Computed values

| Compound | Space group | System | Theory | Result | observed |
|---|---|---|---|---|---|
| WMo3N4 | P-3m1 | -1.5% strain applied along the [0001] axis | PET-MAD-S 1.6 (machine-learned potential) | cell volume per atom 9.9 A^3/atom | - |
| NaAgSe | Pmmm | at 15 GPa | LDA (VWN) | density of electronic states g(E) within roughly 0.2 eV on either side of the Fermi level 0.270 states/eV per atom | - |
| zinc-blende AlP | F-43m | - | GW (G0W0 from PBE) | calculated VBM–CBM gap 2.38 eV | band gap = 2.45 eV (zincblende, 298 K, indirect) |
| MgZn3O4 | P3m1 | biaxial ε_∥ = +0.5%, (0001) plane | DFT-PBE | ΔE vs. the undeformed cell 0.351 meV/atom; average in-plane stress (tensile positive) 1.028 GPa | - |
| B2 YRh | Pm-3m | at 2 GPa | DFT (LDA) | cell volume per atom 18.6 A^3/atom | YRh (Pm-3m) at ambient pressure: volume = 19.77 Å³/atom (diffraction) |
| Hf5CN4 | R-3m | biaxial ε_∥ = +0.75%, (0001) plane | DFT (LDA) | cell volume per atom 11.4 A^3/atom | - |
| Ga2NP | P3m1 | - | DFT-PBE | density of electronic states g(E) within roughly 0.2 eV on either side of the Fermi level 0.081 states/eV per atom | - |
| In2GaN3 | Cm | - | DFT-PBEsol | cell volume per atom 14.0 A^3/atom | - |
| Mg2HgSeTe2 | P3m1 | - | WC | electron effective mass 0.09 m₀ | - |
| ZrPtS4 | P2/m | - | PBE+D3(BJ) | cell volume per atom 19.7 A^3/atom | - |
| SbNbP2Cl2 | P-6m2 | at the lattice parameters of SbVP2Cl2 | PBE+D3(BJ) | density of electronic states g(E) within roughly 0.2 eV on either side of the Fermi level 0.626 states/eV per atom | - |
| Mn2Rh2SbPb3 | Pm | - | RPBE | magnetic moment per atom 0.00 μ_B/atom | - |